Computed values

[PBE+D3(BJ)] zinc-blende BP (F-43m), -1% uniaxial strain along [110]: volume = 11.6 Å³/atom; vs measured: unstrained BP (F-43m): volume = 11.68 Å³/atom (diffraction)
[PET-MAD-S 1.6+D3(BJ) (machine-learned potential)] hexagonal GaBNAs (P-6m2): volume = 17.5 Å³/atom
[r2SCAN+rVV10] tetragonal SrSnBr4 (P4/nmm), external pressure of 2 GPa: lattice constant a = 5.491 Å, lattice constant c = 11.47 Å, density = 5.049 g/cm³, mean distance to the nearest neighbour = 2.918 Å, shortest distance from Br to its first shell of neighbours = 2.689 Å, longest distance from Br to its first shell of neighbours = 3.444 Å
[PET-MAD-S 1.6 (machine-learned potential)] orthorhombic MoGa2B2 (Imm2): volume = 12.4 Å³/atom